Calculations on InGaSTe (space group P-3m1) with r2SCAN+D3(BJ) yield a calculated min. direct gap of 0.212 eV.
Calculations on Ni3S (space group Cmcm) (+1.5% biaxial strain in the (001) plane) with r2SCAN yield an atomic volume of 12 Å^3/atom.
With vdW-DF-cx, we obtain for RbLiCdO2 (space group P3m1) a me* of 0.27 mₑ.
Calculations on ordered Ba0.25Sr0.75O (space group Pm-3m) (-1% biaxial strain in the (001) plane) with LDA+SOC yield an atomic volume of 17 Å^3/atom.
Calculations on YScIn2N4 (space group C2/m) with r2SCAN+D3(BJ)-ATM yield a formation enthalpy of -1.0 eV atom⁻¹.
Calculations on Mg4SSe2Te (space group P-4m2) with PBEsol yield a G_Hill of 14.11 GPa, a Young's modulus E in the Hill approximation of 38.42 GPa, an elastic stiffness constant C11 of 71.78 GPa, an elastic stiffness constant C12 of 29.40 GPa and an elastic stiffness constant C13 of 41.23 GPa.
With RPA@r2SCAN, we obtain for KInO2 (space group R3m) a formation enthalpy of -1.8 eV atom⁻¹.
With WC, we obtain for ordered Ba0.5Sr0.5Si2 (space group F-43m) (on the lattice of BaSrAl4) a calculated band gap of 0.4 eV.
Calculations on Mn2SiSe4 (space group Cmmm) with HISS (remark: doubtful) yield a calculated min. direct gap of 1.637 eV.
Calculations on La2SeF2Cl2 (space group R-3m) (+2.4% uniaxial strain along [1-100]) with r2SCAN+D3(BJ) yield a unit cell dimension c of 30.94 angstrom, a mass density of 4.858 g/cm³, a mean distance to the closest neighbouring atom of 2.682 angstrom, a minimum distance from La to its nearest neighbors of 2.420 angstrom, a maximum first-shell La–neighbour separation r_max of 2.474 angstrom and a ⟨ε⊥⟩ of -0.856 %.
Calculations on Cs3PS3 (space group R3m) (+1.5% uniaxial strain along [1-100]) with r2SCAN yield a calculated band gap of 2.8 eV.
With r2SCAN+SOC, we obtain for Na3Sr3AsSb2 (space group P-62m) a formation enthalpy of -1.0 eV atom⁻¹.
With PBEsol, we obtain for Na2HgGeTeSSe2 (space group P1) (remark: doubtful: the gap is so narrow that the bands may be inverted) a harmonic mean of the directional hole effective masses of 0.760 mₑ.
Calculations on CaMg2N2O8 (space group P-3) with MACE-MPA-0 (machine-learned potential) yield an atomic volume of 12 Å^3/atom.
With PBEsol, we obtain for CuAu-ordered copper indium sulfide an atomic volume of 21 Å^3/atom. Experiment gives CuInS2 (I-42d) a volume of 21.20 Å³/atom (diffraction).
Calculations on FeCo2Ge (space group P4/mmm) with PBEsol+DMFT yield a max. long-lived d moment (PM state) of 2.455 μ_B and a maximum instantaneous local moment of a d shell of 2.678 μ_B.